DFT results

* orthorhombic HfTaWMo [Cmm2, orthorhombic]: r2SCAN meta-GGA average volume per atom 17 Å³/atom
* ScSb2InO6 [R3]: DFT (PBEsol) average volume per atom 15 Å³/atom
* rhombohedral ordered W₀.₅Mo₀.₅O₃ [R3m, rhombohedral], -1% uniaxial strain along [0001]: PET-MAD-S 1.6 (machine-learned potential) average volume per atom 14 Å³/atom
* rhombohedral NaLi₂BiCl₆ [R3, rhombohedral]: r2SCAN meta-GGA average volume per atom 24 Å³/atom
* Rh [I4/mmm]: HSE06 hybrid DFT average volume per atom 14 Å³/atom; vs measured: Rh (Fm-3m): volume 13.75 Å³/atom (diffraction)
* orthorhombic La₂InSi [Amm2, orthorhombic]: DFT (PBEsol) average volume per atom 28 Å³/atom
* monoclinic AgBS₂ [Cc, monoclinic], at 4 GPa: DFT (PBEsol) average volume per atom 17 Å³/atom
* In2Ga3BSb6 [Pmm2]: vdW-DF3-opt2 average volume per atom 29 Å³/atom
* trigonal Ag₂TiF₆ [P3̄1m, trigonal]: LDA+U (remark: doubtful: it relaxed to a cell whose proportions differ from the given one's by over 8%) average volume per atom 13 Å³/atom
* CdNi2AuN [P4/mmm]: r2SCAN meta-GGA average volume per atom 13 Å³/atom
* Mn2AlB2 MAB phase [Cmmm], -1% uniaxial strain along [100]: DFT (PBEsol) average volume per atom 9 Å³/atom; vs measured: unstrained Mn2AlB2 (Cmmm): volume 9.35 Å³/atom (diffraction)
* tetragonal LaPdSi [I4₁md, tetragonal], +1.5% uniaxial strain along [110]: PET-OMat-S (machine-learned potential) average volume per atom 23 Å³/atom
* NiAs-type ScTe [P6₃/mmc, hexagonal]: DFT-LDA average volume per atom 24 Å³/atom
* Mg3Te2S [Cc], -0.75% biaxial strain in the (001) plane: DFT-LDA average volume per atom 28 Å³/atom
* monoclinic KNaCdS₂ [P2/c, monoclinic]: r2SCAN meta-GGA average volume per atom 33 Å³/atom
* 3R-MoSe₂: rVV10 average volume per atom 21 Å³/atom
* AlGa4Sb2As3 [Cm]: r2SCAN meta-GGA average volume per atom 25 Å³/atom
* orthorhombic PdNiB₂ [Pmn2₁, orthorhombic]: DFT (PBEsol) average volume per atom 9 Å³/atom
* monoclinic Hf₂ZrTe₄SSe [Cm, monoclinic]: HSE06+D3(BJ) average volume per atom 26 Å³/atom
* hexagonal HfCuAl [P6̄m2, hexagonal]: r2SCAN meta-GGA average volume per atom 16 Å³/atom
* chalcopyrite ZnGeN₂, -1% biaxial strain in the (001) plane: N12 average volume per atom 11 Å³/atom; vs measured: unstrained ZnGeN2 (Pna21): volume 11.40 Å³/atom (diffraction)
* orthorhombic ZnHg₃SSe₂Te [Pmm2, orthorhombic]: HSE06 hybrid DFT average volume per atom 28 Å³/atom
* rhombohedral PdSnTe₂ [R3̄m, rhombohedral]: BLYP average volume per atom 29 Å³/atom
* monoclinic K₃RbGe₂As₄ [Cm, monoclinic], +2% uniaxial strain along [100]: DFT (PBEsol) average volume per atom 31 Å³/atom
* trigonal TaRu₄CN₄ [P3m1, trigonal]: DFT (PBEsol) average volume per atom 10 Å³/atom
* orthorhombic Cd₃SSeTe [Imm2, orthorhombic]: Stillinger-Weber (force field) average volume per atom 29 Å³/atom
* monoclinic CoPtCu₂ [C2/m, monoclinic]: DFT (PBEsol) average volume per atom 12 Å³/atom
* rhombohedral Ga₄BAs₅ [R3m, rhombohedral]: r²SCAN+rVV10 average volume per atom 21 Å³/atom
* Sc3VP4 [P3m1]: DFT (PBEsol) average volume per atom 17 Å³/atom
* triclinic Ba₆In₄AsP₇ [P1, triclinic]: DFT (PBEsol) average volume per atom 29 Å³/atom
* tetragonal BaSr₂Cd [I4/mmm, tetragonal]: PET-OMat-S (machine-learned potential) average volume per atom 47 Å³/atom
* tetragonal YSbO₄ [I4₁/a, tetragonal]: HSE06 hybrid DFT average volume per atom 13 Å³/atom